Computed values

crystal, space group, system, functional, remark, result, experiment
ThOs2B2, Fddd, -, GGA-PBEsol, without LO-TO splitting, highest optical phonon frequency at Γ 821 1/cm, -
Nb3As, Pm-3n, -, GGA-PBEsol, -, V/N 16.4 Å3/atom, Nb3As (P42/n): volume = 17.22 Å³/atom (diffraction)
ordered Hf0.25Ti0.75Si, "Pmmm, orthorhombic", -, TPSS, -, electronic density of states near the Fermi level (within about 0.2 eV) 0.549 states/eV per atom, -
Ti5NbN6, "P-3m1, trigonal", +2.25% strain applied along the [1-100] axis, SevenNet-0 (machine-learned potential), -, strain energy 3.795 meV per atom; longitudinal stress in uniaxial tension (+) or compression (−) 5.562 GPa, -
Sc2O3, "R3m, rhombohedral", -, GGA-PBEsol, -, total energy with respect to the Pna21 structure 50.08 meV per atom, -
K3TaNb2O9, "Cm, monoclinic", -, r²SCAN, -, average electron effective mass 0.54 m_e, -
YC2, "I4/mmm, tetragonal", -, MS2, -, electronic density of states near the Fermi level (within about 0.2 eV) 0.400 states/eV per atom; average electron speed at the Fermi level 6.032 10⁵ m/s, -
mitrofanovite Pt3Te4, -, -0.8% biaxial strain parallel to (0001), PBE+D3(BJ), -, V/N 22.9 Å3/atom, unstrained Pt3Te4 (R-3m): volume = 23.21 Å³/atom (diffraction)